Simulation summary

Compound; Symmetry; System; lab value; Functional; Remark; Result
tribarium tungstate; P2_1/c, monoclinic; -; -; r2SCAN; -; magnetic moment per atom 0.0 Bohr magnetons per atom
WScN3; R3c, rhombohedral; -; -; an optimally tuned hybrid (PBE-based, with a spin-orbit correction); -; offset of the lowest direct gap above the band gap, calculated with the optimally tuned hybrid 0.03 eV
W5TaKS12; Pm, monoclinic; -; -; r2SCAN+rVV10; -; bulk modulus B0 39 GPa
MoHf(310) surface; Pm-3m, cubic; -; -; r2SCAN; -; γ_surf 2.1 J m-2
C3F4(112) surface; Pbcn, orthorhombic; -; -; r2SCAN+rVV10; -; γ_surf 0.2 J m-2
Co2VGa; Fm-3m; -; saturation moment per atom = 0.48 μB; r2SCAN; -; magnetic moment per atom 0.5 Bohr magnetons per atom
Nb12RuBi3O36; Pm, monoclinic; -; -; r2SCAN; -; "density 6.10 g/cm³; energy relative to the most stable decomposition products 61 meV per atom; cohesive energy Ec 6.24 eV/atom"
W31N48; P-31m; -; -; r2SCAN; -; "density 12.20 g/cm³; energy relative to the most stable decomposition products 84 meV per atom; cohesive energy Ec 6.51 eV/atom; density of states at the Fermi level 0.22 per eV per atom"
Zr8ON10; R-3m, rhombohedral; -; -; r2SCAN; -; high-frequency dielectric constant ε∞ (r2SCAN) 9.10
Al3PrC3(10-11) surface; P-6m2, hexagonal; -; -; r2SCAN; may be polar; γ_surf 1.9 J m-2
NaSiO4H3; P-31c, trigonal; -; -; the RPA on parting layers (on PBEsol's orbitals, with r2SCAN+rVV10's spacing and relaxation); -; RPA exfoliation energy 154.6 meV Å⁻²
IrFeSc4CsTe2; P4/mmm, tetragonal; -; -; a learned potential, on a structure that the potential relaxed and DFT didn't; -; "equilibrium volume V0 from ML force field relaxation only (no DFT relaxation) 25.66 Å^3/atom; MLFF formation energy E_form of the MLFF-optimised structure without DFT re-optimisation -0.925 eV/atom; energy relative to competing phases from a machine-learning potential, on a geometry optimized with the potential but not with DFT 41 meV per atom"
HgLiI3; P1, triclinic; -; -; r2SCAN+rVV10; -; "shear elastic modulus 5 GPa; Young's modulus E 14 GPa"
Os7ScHo2B2(0001) surface; R3m, rhombohedral; -; -; r2SCAN; -; γ_surf 2.4 J m-2
La2Ni2Se; P63/mmc; -; -; r2SCAN; -; volume 23 Å^3/atom
HfGaSe3; R-3, rhombohedral; -; -; HSE06; -; computed band gap 1.2 eV
Ti22N29; C2/m; -; -; r2SCAN; -; "density 4.49 g/cm³; energy relative to the most stable decomposition products 69 meV per atom; cohesive energy Ec 6.39 eV/atom; density of states at the Fermi level 0.10 per eV per atom"
ZnSmAsO; R-3m, rhombohedral; -; ZnSmAsO (P4/nmm): band gap = 1.9 eV (optical); HSEsol; 4f levels left out; computed band gap 1.5 eV
Al5KSb4Te2; I-4m2, tetragonal; -; -; r2SCAN+rVV10; -; volume 31 Å^3/atom
Cd2MgO3; P-3m1, trigonal; -; -; r2SCAN; -; volume 12 Å^3/atom
CuAu-ordered copper indium telluride; P-4m2, tetragonal; -; CuInTe2 (I-42d): bulk modulus = 45 GPa (at room temperature); r2SCAN+rVV10; -; bulk modulus B0 52 GPa
OsIr2As2S4; P2_1/c, monoclinic; NM calculation; -; r2SCAN; -; volume 16 Å^3/atom
MoZr2Y12CaO24; P-1, triclinic; -; -; r2SCAN; the magnetic order is undecided; "max. atomic moment 2.17 Bohr magnetons; magnetization 0.08 T; min(E_non-FM) − EFM -1 meV per magnetic atom"
BeGeAs2; P4_12_12, tetragonal; -; -; G0W0 with spin-orbit coupling; -; computed band gap 1.0 eV